Calculated properties

According to SCAN, Pb4Ge3Sn (space group R3m) has an electronic DOS in a window of about ±0.2 eV centered on the Fermi energy of 0.191 states/eV per atom.
At the PBEsol level, Fe2CoNi (space group Cm) (at p = 2.5 GPa) shows a total magnetic moment per atom of 1.84 μ_B/atom.
According to PET-MAD-S 1.6 (machine-learned potential), trigonal tellurium (space group P3121) (-0.5% biaxial strain parallel to (0001)) has a ΔE vs. the undeformed cell of 0.107 meV atom⁻¹ and a mean in-plane normal stress in the tension-positive convention of -0.099 GPa.
According to PBE, Ba2LaTaO6 (space group C2/m) (remark: doubtful) has a conduction-band effective mass of 0.79 m_e.
According to PET-OMat-S (machine-learned potential), cubic perovskite potassium tantalate has a cell volume per atom of 13.1 A^3/atom. Measurements on KTaO3 (Pm-3m) find a volume of 12.69 Å³/atom (298 K, diffraction).
According to PBEsol, SbFeO2F2 (space group C2/c) (at p = 2 GPa) has a total magnetic moment per atom of 0.00 μ_B/atom.
At the PBE+D3(BJ) level, SbOBr (space group Pnma) (remark: without LO-TO splitting) shows a maximum zone-center phonon frequency (no LO-TO splitting) of 524 1/cm.
At the PBEsol+U level, TiVO4 (space group Cm) (+1.2% biaxial strain in the (010) plane) shows a computed electronic band gap of 1.16 eV.